First-principles data

We ran PBEsol+DMFT at 600 K with a fixed double counting on trigonal VMn2 in P-3m1, trigonal (double counting: fixed, bands: pbesol, kelvin: 600) and found that its magnetic ions' share of the states at the poorer edge of the gap by DMFT, taken as 0 if there is no gap or a wide band sets it is 0.00 % and its mean lasting moment of the Mn atoms by DMFT is 1.70 μB.
When monoclinic Y4TiF16 in P21, monoclinic is calculated with r2SCAN+rVV10, the density is 4.24 g/cm³ and the cohesive energy is 6.03 eV/atom.
We ran DFT-r2SCAN on orthorhombic CoNi2Ge2 in P212121, orthorhombic and found that its largest atomic moment is 0.90 μB, its magnetisation is 0.00 T, its size of the spin polarisation at Fermi level is 0.00 % and its lead of parallel spins over the best other order is -23 meV per magnetic atom.
We ran DFT-r2SCAN on rhombohedral VBN2 in R3m, rhombohedral and found that its volume is 7.4 Å³ per atom.
We ran DFT-r2SCAN on the (110) facet of cubic Cd2Sb2O7 in Fd-3m, cubic (against: water) and found that its semilocal ionisation energy is 7.02 eV and its semilocal electron affinity is 5.74 eV.
When rhombohedral Tb2SI2 in R-3m, rhombohedral is calculated with rev-vdW-DF2, the volume is 29.5 Å³ per atom.
We ran DFT-r2SCAN on orthorhombic Ti3BO in Cmcm, orthorhombic and found that its formation energy is -1.49 eV per atom.
We ran DFT-r2SCAN on triclinic Cr2InSi in P-1, triclinic and found that its theoretical band gap is 0.00 eV.
When CdZnTe2 in P-4m2 is calculated with r2SCAN+rVV10, the shear modulus is 18 GPa and the Young's modulus is 48 GPa.
When LaBiPdS5 in P21 is calculated with r2SCAN+rVV10, the density is 5.88 g/cm³, the energy above competing phases is 88 meV/atom and the cohesive energy is 4.32 eV/atom.
When monoclinic RbCeHgO3 in C2/m, monoclinic is calculated with DFT-r2SCAN, the theoretical band gap is 2.04 eV.
Experimentally, MnSe (F-43m) has a band gap of 3.4 eV (film). We ran DFT-HSE06 on tetragonal MnSe in P4/nmm, tetragonal and found that its theoretical least direct gap is 3.33 eV.
We ran DFT-r2SCAN on monoclinic SrMg3In in C2/m, monoclinic and found that its volume is 28.2 Å³ per atom.
We ran DFT-r2SCAN on Sr2LaTaO6 in P21 and found that its volume is 15.0 Å³ per atom.
When orthorhombic CrNiC in Pmc21, orthorhombic is calculated with DFT-r2SCAN, the density is 7.13 g/cm³, the energy above competing phases is 164 meV/atom, the cohesive energy is 5.09 eV/atom and the states at Fermi level is 0.32 per eV per atom.
We ran DFT-r2SCAN on Sr2La2O5 in Cmcm and found that its volume is 17.5 Å³ per atom.
When Sb2SiSe7 in P31m is calculated with r2SCAN+rVV10, the density is 5.05 g/cm³, the energy above competing phases is 101 meV/atom and the cohesive energy is 3.13 eV/atom.
When monoclinic Ag2Mg2SiO5 in P21/m, monoclinic is calculated with DFT-r2SCAN, the net magnetic moment is 0.00 μB per atom.
We ran r2SCAN+U+rVV10 on trigonal MgGeTeO6 in P321, trigonal and found that its theoretical band gap is 3.16 eV.
We ran DFT-HSE06 on tetragonal Th4AuBi2As in P4/mmm, tetragonal and found that its theoretical band gap is 0.00 eV.
We ran r2SCAN+rVV10 on MnTi2Se6 in P-31m and found that its volume is 21.9 Å³ per atom.
We ran r2SCAN+rVV10 on hexagonal Co2RhSb3 in P63/mcm, hexagonal and found that its volume is 17.4 Å³ per atom.
We ran DFT-r2SCAN on Y2Mg2O5 in P-3m1 and found that its density is 4.51 g/cm³, its energy above competing phases is 73 meV/atom and its cohesive energy is 6.27 eV/atom.
When YN (fcc, Fm-3m) is measured, the formation enthalpy is -71.5 kcal/mol, or -1.55 eV/atom (298 K). When rock salt YN (spin polarization neglected) is calculated with DFT-r2SCAN, the formation energy is -1.96 eV per atom.